Simulation summary

* tetragonal F in I4/m, at 8 GPa: PET-OMat-S+D3(BJ) (machine-learned potential) mean atomic volume 11.3 Å3/atom
* triclinic C20H10N2 in P-1, at 6 GPa: HSE06+D3(BJ) mean atomic volume 8.0 Å3/atom [experiment: C20H10N2 (P-1) at ambient pressure: volume 10.24 Å³/atom (100 K, diffraction)]
* monoclinic Mg2SnZnO4 in P2/m: r2SCAN mean atomic volume 11.4 Å3/atom
* hexagonal Fe2Zn3Ge in P63/mmc: SevenNet-l3i5 (machine-learned potential) mean atomic volume 14.0 Å3/atom
* rhombohedral ordered Bi2Se1.5Te1.5 in R3m: PET-OMat-S+D3(BJ) (machine-learned potential) mean atomic volume 30.9 Å3/atom
* tetragonal ordered CoGa0.8Al0.2 in P4/mmm: PET-OMat-S (machine-learned potential) mean atomic volume 11.9 Å3/atom
* rhombohedral Sc3Ti5N8 in R-3m: r2SCAN mean atomic volume 10.1 Å3/atom
* Co3Zn2B2 in Cmmm, no spin: PBEsol mean atomic volume 9.5 Å3/atom
* tetragonal Nb7Cr in I4/mmm: HSE12s mean atomic volume 17.0 Å3/atom
* monoclinic Ti2WMoSe8 in Cm: r²SCAN+rVV10 mean atomic volume 21.4 Å3/atom
* orthorhombic CrFeIr2 in Pmmm: PBEsol (remark: doubtful: it relaxed to a cell whose proportions differ from the given one's by over 8%) mean atomic volume 12.7 Å3/atom
* orthorhombic Hf3Zr2In3 in Immm: HSE06 mean atomic volume 22.0 Å3/atom
* triclinic TiSOCl6 in P-1, at 3 GPa: rev-vdW-DF2 mean atomic volume 20.8 Å3/atom
* Cu4ZnHgSn2Se6Te2 in Cm: PBEsol mean atomic volume 24.7 Å3/atom
* monoclinic InGa3AlSb5 in Cm, +1.5% uniaxial strain along [1-100]: PET-MAD-S 1.6 (machine-learned potential) mean atomic volume 30.4 Å3/atom
* cubic K2ZrTaO6 in Fm-3m: HSE06 mean atomic volume 13.6 Å3/atom
* tetragonal Hf8Ru3Pd in P4/mmm: r2SCAN mean atomic volume 18.6 Å3/atom
* orthorhombic Sr4In2Zn6Sn3Ge5 in Fmm2: r2SCAN mean atomic volume 23.1 Å3/atom
* trigonal Hf3S2Se2Te2 in P3m1: r²SCAN+D3(BJ) mean atomic volume 25.9 Å3/atom
* rhombohedral In2Al3AsP4 in R3m, -0.8% biaxial strain in the (0001) plane: r2SCAN mean atomic volume 22.7 Å3/atom
* Ba2UCuO6 in I4/mmm: MACE-MPA-0 (machine-learned potential) mean atomic volume 15.5 Å3/atom
* rhombohedral LiAl2IO6 in R3: PET-OMat-S (machine-learned potential) mean atomic volume 10.4 Å3/atom
* CsRbWO4 in I-4: SCAN+rVV10 mean atomic volume 30.0 Å3/atom
* AuCuFe2O4 in P-6m2, +2.4% biaxial strain in the (0001) plane: SCAN+rVV10 mean atomic volume 12.0 Å3/atom